First-principles data

* trigonal Se (space group P3_121), uniaxial strain ε = +3% along [11-20]: MACE-MPA-0+D3(BJ) (machine-learned potential) (remark: without LO-TO splitting) maximum zone-center phonon frequency (no LO-TO splitting) 208 cm⁻¹ [experimental value: unstrained Se (trigonal, P3121): highest zone-centre phonon 233 cm⁻¹ (vibrational spectroscopy)]
* PbGe14Si (space group P3m1): HSE calculated bandgap energy 0.00 eV
* Mg2Ca6CN (space group P4/mmm), 0.5 GPa: r²SCAN relative volume change -1.171 %
* Ga7P4Sb3 (space group R3m): PET-OMat-S (machine-learned potential) average volume per atom 24.6 Å³/atom
* Cd5BeS3Te3 (space group Cm), -3.6% biaxial strain in the (001) plane, other dimensions held: HSE calculated bandgap energy 1.77 eV
* La2SbTe (space group Cmme): PET-MAD-S 1.6 (machine-learned potential) shear modulus (VRH average) 23.34 GPa, E_Hill 60.97 GPa, Poisson's ratio (Voigt–Reuss–Hill average) 0.306, polycrystalline P-wave velocity 3.636 km/s, transverse elastic wave velocity in the polycrystal 1.921 km/s, elastic Debye temperature θD 196.2 K
* GaMnZr2Hf3Sb2 (space group Amm2), NSP calculation: HSE DOS near EF (about ±0.4 eV) 0.439 states/eV per atom, energy referenced to the solution from a ferromagnetic initial guess 3373 meV per Mn atom
* V2NbSb (space group Ama2): AM05 (remark: doubtful: it includes the strain energy of another functional's geometry) E_f -0.25 eV per atom
* Ga4Ir2Mn (space group R-3m): vdW-DF-cx net spin moment 0.44 μ_B/atom
* Zr3Si5C8 (space group P3m1): r²SCAN orientationally averaged effective hole mass (harmonic average) 0.229 m0
* CrMo11 (space group Cmmm): PET-OMat-S (machine-learned potential) E_f 0.03 eV per atom
* Zn3SnMg3O7 (space group R3m): SevenNet-0 (machine-learned potential) frequency of the lowest Γ-point optical mode (negative values denote imaginary frequencies) 16.34 cm⁻¹
* YC2 (space group C2/c): HSE calculated bandgap energy 0.00 eV [experimental value: YC2 (CaC2 type (C11a), body-centred tetragonal, I4/mmm): band gap 0 eV (a metal, no gap)]
* VMnAl2 (space group P4/mmm), +3% biaxial strain in the (001) plane: PBEsol+DMFT largest paramagnetic-state d-shell local moment at long times 2.217 Bohr magnetons, largest instantaneous d-electron local moment 2.724 Bohr magnetons
* Al12Hf (space group Fm-3m): PET-OMAD-S (machine-learned potential) E_f 0.68 eV per atom
* Sn5PbTe6 (space group C2/m): r²SCAN (remark: doubtful: the gap is so narrow that the bands may be inverted) orientationally averaged effective hole mass (harmonic average) 0.038 m0